{"formula": "Se-doped Al45Ga3N48", "xc": "VASP (PBEsol, Makov-Payne)", "depth of the thermodynamic transition level ε(+/−) [eV]": -0.228, "defect photoionization energy [eV]": 0.454}
{"formula": "Si-terminated 3C-SiC(111) covered with 1/3 ML each of H, OLi and SiH3 at −0.5% strain", "xc": "PBEsol", "remark": "counted from the hydrogen-terminated face", "surface stress change [N/m]": -0.296}
{"formula": "80-nm-thick germanium film containing 2×10²⁰ phosphorus atoms/cm³ on a wafer with 5×10¹⁷ gallium atoms/cm³ after heat treatment at 650 °C for 1300 seconds", "xc": "r2SCAN solubilities by mass action, with pair-diffusion equations", "electrically active surface concentration [10¹⁹ cm⁻³]": 3.53}
{"formula": "orthorhombic RuZrSi", "sg": "Pnma, No. 62", "xc": "PBEsol", "formation energy from the elements [eV per atom]": -0.96}
{"formula": "monoclinic ferroelectric Sn2P2S6", "xc": "HSE06", "calculated minimum direct band gap [eV]": 2.73}
{"formula": "MoB2P4", "sg": "R3m", "xc": "r2SCAN", "cell volume per atom [Å^3/atom]": 13.6}
{"formula": "cubic Ti3Sr4GeO12", "sg": "Im-3m, No. 229", "xc": "HSE06", "calculated energy band gap [eV]": 3.74}
{"formula": "orthorhombic Cu3Y2CaSi3", "sg": "Amm2, No. 38", "xc": "r2SCAN", "crystal density [g/cm^3]": 4.76, "decomposition energy ΔEd (compound minus competing phases) [meV atom⁻¹]": 64, "energy of cohesion [eV per atom]": 4.59, "Fermi-level density of states [per eV per atom]": 0.47}
{"formula": "CaIn", "sg": "Pm-3m", "case": "(110) surface", "xc": "r2SCAN", "vacuum work function [eV]": 3.17}
{"formula": "Li5AlO4", "sg": "Ccc2", "xc": "r2SCAN", "formation energy from the elements [eV per atom]": -2.36}
{"formula": "GaSb: GaSb with 2 Si added, and 1 Ga and 2 Sb removed, in charge state −2, structure d56650", "xc": "r2SCAN", "E − E_initial [eV]": -1.08}
{"formula": "tetragonal Th3Si2", "sg": "P4/mbm, No. 127", "xc": "r2SCAN", "crystal density [g/cm^3]": 9.71, "decomposition energy ΔEd (compound minus competing phases) [meV atom⁻¹]": -53, "energy of cohesion [eV per atom]": 6.11, "Fermi-level density of states [per eV per atom]": 0.81, "experiment": "density 9.8 g/cm³ (X-ray)"}
{"formula": "rhombohedral Y2GeI2", "sg": "R3m, No. 160", "xc": "r2SCAN+rVV10", "formation energy from the elements [eV per atom]": -1.33}
{"formula": "monoclinic Pd4NaCsAs4(001) surface", "sg": "C2/m, No. 12", "xc": "r2SCAN", "vacuum work function [eV]": 0.85}
{"formula": "AlP on −2%-strained SiGe (cation first)", "xc": "PBEsol", "barrier strain magnitude [%]": 0.486}
{"formula": "tetragonal Ta4TiC5", "sg": "I4/m, No. 87", "xc": "r2SCAN", "crystal density [g/cm^3]": 12.64, "decomposition energy ΔEd (compound minus competing phases) [meV atom⁻¹]": -2, "energy of cohesion [eV per atom]": 8.25, "Fermi-level density of states [per eV per atom]": 0.30}
{"formula": "cubic Au2ScCa", "sg": "Fm-3m, No. 225", "xc": "r2SCAN+rVV10", "crystal density [g/cm^3]": 9.59, "decomposition energy ΔEd (compound minus competing phases) [meV atom⁻¹]": 83, "energy of cohesion [eV per atom]": 4.26, "Fermi-level density of states [per eV per atom]": 0.65}
{"formula": "trigonal Gd4Cs6O9", "sg": "P-3m1, No. 164", "xc": "r2SCAN", "magnetic moment per atom [μB per atom]": 0.00}
{"formula": "threefold-coordinated oxygen vacancy in polar HfO2 at Δμ(O) = −2 eV", "xc": "Our DFT code (r2SCAN, Freysoldt)", "adiabatic detrapping energy of the first captured electron [eV]": 2.23, "relaxation energy (1st e⁻) [eV]": 1.04, "vertical excitation energy of the first trapped electron to the conduction band edge [eV]": 3.27, "effective electron correlation energy U [eV]": 0.528, "BE [eV]": 0.000}
{"formula": "rhombohedral LuKS2", "sg": "R-3m, No. 166", "xc": "r2SCAN+rVV10", "formation energy from the elements [eV per atom]": -2.17}
{"formula": "monoclinic CdBiO2Cl", "sg": "P21/m, No. 11", "xc": "r2SCAN+rVV10", "crystal density [g/cm^3]": 6.81, "decomposition energy ΔEd (compound minus competing phases) [meV atom⁻¹]": 35, "energy of cohesion [eV per atom]": 3.58}
{"formula": "K2NiF4-type Ca2SiO4(114) surface", "sg": "I4/mmm, No. 139", "xc": "r2SCAN", "γ_surf [J m⁻²]": 1.12}
{"formula": "tetragonal PdGdSb2", "sg": "P4/nmm, No. 129", "xc": "r2SCAN", "calculated energy band gap [eV]": 0.00}
{"formula": "orthorhombic NiTiSi", "sg": "Pnma, No. 62", "xc": "r2SCAN", "cell volume per atom [Å^3/atom]": 13.0, "experiment": "volume 13.19 Å³/atom (diffraction)"}